First-principles data

crystal, space group, system, method, mean atomic volume [Å3/atom], experiment
cubic BAs, F-43m, at 5 GPa, GGA-PBE, 13, BAs (F-43m) at ambient pressure: volume = 13.63 Å³/atom (diffraction)
rock-salt titanium nitride, "Fm-3m, No. 225", -2.4% strain applied along the [110] axis, GGA-PBEsol, 9, unstrained TiN (Fm-3m): volume = 9.49 Å³/atom (diffraction)
O3-NaRhO2, "R-3m, No. 166", -, WC, 11, volume = 10.75 Å³/atom (diffraction)
brucite MgH2O2, P-3m1, +1% uniaxial strain along [11-20], PET-OMat-S+D3(BJ) (machine-learned potential), 8, unstrained MgH2O2 (P-3m1): volume = 8.15 Å³/atom (diffraction)
PbFBr, "P4/nmm, No. 129", -, GGA-PBEsol, 22, volume = 22.10 Å³/atom (diffraction)
In2GaN3, I4/mmm, -, DFT-LDA, 11, -
L12 TiRh3, -, -, GGA-PBE, 14, volume = 13.96 Å³/atom (diffraction)
NbVN2, "P-6m2, No. 187", -, r²SCAN, 10, -
WSi3C4, "P3m1, No. 156", -, GFN1-xTB (tight binding), 12, -
antifluorite sodium sulphide, "Fm-3m, No. 225", -2% equibiaxial strain in (001), GGA-PBEsol, 22, unstrained Na2S (Fm-3m): volume = 23.39 Å³/atom (diffraction)
Ga2AlAs3, "P3m1, No. 156", -, PET-OMAD-S (machine-learned potential), 23, -
zinc-blende InSb, F-43m, -, GGA-PBE, 36, volume = 33.85 Å³/atom (diffraction)
ordered In0.5Ga0.25Al0.25Sb, "P-42m, No. 111", -, r²SCAN+rVV10, 32, -
bcc vanadium, -, -, GGA-PBEsol, 13, volume = 13.89 Å³/atom (diffraction)
L10 PdZn, -, -, GGA-PBE, 14, volume = 14.06 Å³/atom (diffraction)
Nb3Rh, "Pm-3n, No. 223", -, PET-OMat-S (machine-learned potential), 17, volume = 16.73 Å³/atom (diffraction)
spinel lithium molybdate, -, -, RPBE, 12, "Li2MoO4 (R-3): volume = 13.49 Å³/atom (150 K, diffraction)"
α-Sn, Fd-3m, -3% biaxial strain in the (001) plane, GGA-PBEsol, 34, unstrained Sn (Fd-3m): volume = 34.19 Å³/atom (diffraction)
TiNi2Pt, "Fm-3m, No. 225", -, EAM (force field), 13, -
Mg4H5F3, "Imm2, No. 44", -, PBE+D3(BJ), 10, -
C15 Pt2La, -, -, PET-OMAD-S (machine-learned potential), 20, volume = 19.63 Å³/atom (diffraction)
β1-Cu3Al, "Fm-3m, No. 225", 5 GPa, r²SCAN, 12, -
alpha-germanium telluride, -, -3% equibiaxial strain in (0001), PET-OMAD-S (machine-learned potential), 25, unstrained GeTe (Fm-3m): volume = 27.16 Å³/atom (diffraction)
hexagonal La2O3, P-3m1, at 5 GPa, GGA-PBEsol, 15, La2O3 (Ia-3) at ambient pressure: volume = 18.62 Å³/atom (diffraction)
SrSn2Si2, "P-3m1, No. 164", -, r²SCAN, 27, -
CaF2, Fm-3m, -, PBEsol+D3(BJ), 13, volume = 13.59 Å³/atom (diffraction)
RhPt, "P4/mmm, No. 123", -, BLYP, 16, -
RuSi, P63/mmc, -, GGA-PBEsol, 14, -
Li2CN2, I4/mmm, -3% biaxial strain in the (001) plane, r²SCAN, 11, unstrained Li2CN2 (I4/mmm): volume = 11.78 Å³/atom (diffraction)
ordered Ti0.75Zr0.25N, "P-6m2, No. 187", -, GGA-PBEsol, 10, -
ordered CuI0.75Br0.25, "P-43m, No. 215", -, PET-OMAD-S (machine-learned potential), 25, -
lead(II) sulfide, "P42/mmc, No. 131", -, GGA-PBEsol, 31, "PbS (Fm-3m): volume = 26.06 Å³/atom (250 K, diffraction)"